RbGeTe₂ (I4/mcm) / PBEsol / cell volume per atom 33 Å³ per atom
GePbC₂ (P3m1) / rev-vdW-DF2 / cell volume per atom 15 Å³ per atom
Si₂BGe (C2/m) / MS1 (remark: doubtful: a label or description may not fit the structure that was computed) / cell volume per atom 18 Å³ per atom
SnTa₃ (Pm3̄n), 4 GPa / MACE-MPA-0 (machine-learned potential) / cell volume per atom 18 Å³ per atom; vs experiment: SnTa3 (Pm-3n) at ambient pressure: volume = 18.36 Å³/atom (diffraction)
zinc(II) sulfide (P6₃mc), 7.5 GPa / r2SCAN / cell volume per atom 18 Å³ per atom; vs experiment: ZnS (16-layer polytype, P63mc) at ambient pressure: volume = 19.78 Å³/atom (diffraction)
TaNb7N4 (P3m1) / HSE06 / cell volume per atom 13 Å³ per atom
C₃H₅Cl₅NNb (Pna2₁) / r2SCAN+rVV10 / cell volume per atom 17 Å³ per atom; vs experiment: volume = 18.20 Å³/atom (293 K, diffraction)
Mg2Sn5S5Se2 (R3m), -2.4% biaxial strain in the (10-10) plane / r2SCAN / cell volume per atom 23 Å³ per atom
AlGa₃As₃Sb (R3m), -1.2% (0001) biaxial strain / PBEsol / cell volume per atom 24 Å³ per atom
SnAl₂BaO₆ (P4/mmm), 4 GPa / BEEF-vdW / cell volume per atom 11 Å³ per atom
BiBaPO₆ (P312) / r2SCAN / cell volume per atom 15 Å³ per atom
Zn₂N (P4₂/mnm) / BLYP / cell volume per atom 14 Å³ per atom
InAlFe₃Si₃ (P1̄), -1% (001) biaxial strain / MACE-MPA-0 (machine-learned potential) / cell volume per atom 13 Å³ per atom
Pb₄CGe₃ (P3m1) / HSE06 / cell volume per atom 28 Å³ per atom
MgGeZnSe₃ (P3m1), 0.5 GPa / WC / cell volume per atom 21 Å³ per atom
Sn3S2Te (P-3m1) / CHGNet 0.3.0 (machine-learned potential) / cell volume per atom 27 Å³ per atom
BeHgZnS3 (Imm2) / r2SCAN / cell volume per atom 20 Å³ per atom
L12 Fe₃Ge, -2% [001] uniaxial strain / PBEsol / cell volume per atom 11 Å³ per atom; vs experiment: unstrained Fe3Ge (P63/mmc): volume = 12.21 Å³/atom (diffraction)
RuTi₂Ge₂ (P4/mbm) / PBEsol / cell volume per atom 15 Å³ per atom
HfRb₄S₄ (I4̄2m), 4 GPa / r2SCAN / cell volume per atom 33 Å³ per atom
PtCo₄Nb (F4̄3m), +3% (001) biaxial strain / r2SCAN (remark: doubtful) / cell volume per atom 13 Å³ per atom
CuPd₄Mn (P1̄) / PBEsol / cell volume per atom 14 Å³ per atom
Ta2GaSi (P63/mmc) / PBEsol / cell volume per atom 17 Å³ per atom
Ru6Al5P (Immm) / PET-OMat-S (machine-learned potential) / cell volume per atom 13 Å³ per atom
Ni₈RhMo₂ (C2/m) / MACE-MPA-0 (machine-learned potential) / cell volume per atom 12 Å³ per atom
zircon-type scandium vanadate, -3.6% [001] uniaxial strain / HSE06 / cell volume per atom 12 Å³ per atom; vs experiment: unstrained ScVO4 (I41/amd): volume = 11.79 Å³/atom (296 K, diffraction)
ordered Nb₃In₀.₂₅Al₀.₇₅ (Pmmm), -0.75% [010] uniaxial strain / r2SCAN / cell volume per atom 18 Å³ per atom
ScCuS₂ (I4̄2d) / vdW-DF / cell volume per atom 23 Å³ per atom; vs experiment: ScCuS2 (P3m1): volume = 18.40 Å³/atom (diffraction)
Y₅Ge₂O₁₂ (C2/m), -2.4% [100] uniaxial strain / MACE-MPA-0 (machine-learned potential) / cell volume per atom 13 Å³ per atom
ZrTi3B2 (P1), P1 order with 41% unlike pairs / r2SCAN / cell volume per atom 14 Å³ per atom
PbSn₃ (I4̄2d) / HSE06 / cell volume per atom 29 Å³ per atom
CePtZn2 (Cmcm) / PET-OMat-S (machine-learned potential) / cell volume per atom 19 Å³ per atom